* Na4Mg5Se5Cl4 (Pmmn, #59): r²SCAN calculated band gap 2.62 eV
* TaSCl2 (C2/m): HSE06 calculated band gap 0.43 eV
* TlCuBe2Te4 (I-4, #82): r²SCAN calculated band gap 0.29 eV
* alpha-YSF (P4/nmm, #129): r²SCAN calculated band gap 1.79 eV
* Cs2PdSe2 (Immm): r2SCAN+rVV10 calculated band gap 1.08 eV
* TiSn2O4 (P42/mbc, #135): r2SCAN+rVV10 calculated band gap 1.18 eV [experimental value: optical gap = 1.5 eV (roughly, the onset of the photovoltage, at an unstated temperature, by surface photovoltage spectroscopy, on a powder)]
* NaCuH3 (Pm-3m): GGA-PBE calculated band gap 0.00 eV
* Rb3CuSe2 (R-3c, #167): r2SCAN+rVV10 calculated band gap 2.08 eV